DFT results

Calculations on TeSeO6 (R-3) (ε_[0001] = +2.4%, uniaxial) with DFT-PBEsol yield a calculated E_gap of 0.89 eV.

Calculations on ScZrTe (P4/nmm) with DFT (r2SCAN) yield a calculated E_gap of 0.00 eV.

Calculations on Pb2CdI6 (P-31m) (at 3 GPa) with HISS+SOC yield a calculated E_gap of 2.40 eV.

With DFT-PBEsol, we obtain for La2Se3 (lanthanum(III) selenide) (C2/m) a calculated E_gap of 1.67 eV. As measured, La2Se3 (I-43d) has a band gap of 2.3 eV.

With DD-RSH-CAM, we obtain for ZnTe (F-43m) a calculated E_gap of 2.60 eV. In experiments on it, the band gap is 2.26 eV.

Calculations on SrAuZn2Ge (I4mm) with hybrid DFT (HSE06) yield a calculated E_gap of 0.00 eV.

With HISS, we obtain for fluorite-type LaH2 (Fm-3m) (+3% biaxial strain in the (110) plane) a calculated E_gap of 0.00 eV. Experiment gives unstrained LaH2 (Fm-3m) a band gap of 0 eV (a metal, no gap).

Calculations on LiRhS2 (P-3m1) with PBEsol+DMFT yield a calculated E_gap of 1.14 eV.

Calculations on Sc2SnSe4 (Fd-3m) (cell parameters taken from Sc2GeSe4) with DSH yield a calculated E_gap of 0.96 eV.

Calculations on α-titanium with WC yield a calculated E_gap of 0.00 eV. Measurements on it find a band gap of 0 eV (a metal, no gap).

Calculations on TiIrPdCu (F-43m) with HSE12s yield a calculated E_gap of 0.00 eV.

Calculations on AgTi4 (I4/mmm) with DFT-PBEsol yield a calculated E_gap of 0.00 eV.